r2SCAN+SOC predicts that CaGa$_{2}$Sb (P4/mmm, No. 123) (remark: doubtful) has a mean Fermi velocity of 7.267 10⁵ m/s.

vdW-DF2 gives ZrNbZn$_{6}$ (Cmmm, No. 65) (Cmmm ordered phase) a density of states within about 0.4 eV of the Fermi level of 0.521 states/eV per atom.

r2SCAN-L predicts that CoF2 (Pa-3) (spins parallel) has a volume of 10 Å³/atom. Measurements on CoF2 (P42/mnm) find a volume of 11.68 Å³/atom (293 K, diffraction).

r2SCAN+rVV10 predicts that C$_{12}$H$_{24}$N$_{2}$S$_{2}$ (P$\bar{1}$, No. 2) (P = 3 GPa) has a volume of 7 Å³/atom.

r2SCAN+rVV10 predicts that NbCrSe$_{5}$ (P2$_{1}$/m, No. 11) has a density of states within about 0.4 eV of the Fermi level of 0.232 states/eV per atom, a spin polarisation near the Fermi level of 36.96 % and a largest spin moment on one atom of 3.054 μB.

PBEsol predicts that PbHfSiO5 (C2/c) (+1.5% biaxial strain in the (100) plane, other dimensions held) has a computed band gap of 3.4 eV.

MACE-MPA-0 (machine-learned potential) predicts that Ir$_{3}$PbB (R$\bar{3}$m, No. 166) has a lowest optical phonon at the zone centre (negative if imaginary) of 57.29 cm⁻¹.

MACE-MPA-0 (machine-learned potential) gives Zn3In2Se6 (R3) (+1.5% uniaxial strain along [11-20]) a volume of 27 Å³/atom.

r²SCAN gives MgSc$_{2}$GeN$_{4}$ (I$\bar{4}$2m, No. 121) (-0.5% [100] uniaxial strain) a computed band gap of 3.2 eV.

r²SCAN gives Pd3Sn (Fm-3m) a density of states within about 0.2 eV of the Fermi level of 0.401 states/eV per atom and a mean Fermi velocity of 8.773 10⁵ m/s.

PBEsol gives cerium gallate (R-3c, #167) a volume of 12 Å³/atom.

PBEsol+DMFT predicts that CuVO3 (Im-3) has a largest lasting moment of a d shell in the paramagnet of 0.645 μB, a largest instantaneous moment of a d shell of 1.531 μB and a mass enhancement of the quasiparticles of 3.204.

r²SCAN gives Hg$_{2}$Be$_{3}$S$_{4}$Se (I$\bar{4}$m2, No. 119) a hole mass (harmonic mean over directions) of 0.387 m_e, a shear modulus (Hill average) of 34.91 GPa, a Young's modulus (Hill average) of 90.96 GPa, an elastic constant C11 of 129.2 GPa and an elastic constant C12 of 32.75 GPa.

r²SCAN gives CaLaPt$_{2}$Ni$_{6}$B$_{2}$ (P6/mmm, No. 191) (-2% equibiaxial strain in (0001)) a lattice constant a of 5.053 Å, a lattice constant c of 7.127 Å, a density of 9.936 g/cm³, a mean distance to the nearest neighbour of 2.255 Å, a shortest distance from La to its first shell of neighbours of 2.917 Å and a longest distance from La to its first shell of neighbours of 2.917 Å.

rMS-RPBEl gives Ti7FeN2 (Fm-3m) (remark: not the ground state) a volume of 14 Å³/atom.

LDA gives HfZrTa2N4 (R3m) (remark: doubtful: it includes the strain energy of another functional's geometry) a formation energy of -2.0 eV/atom.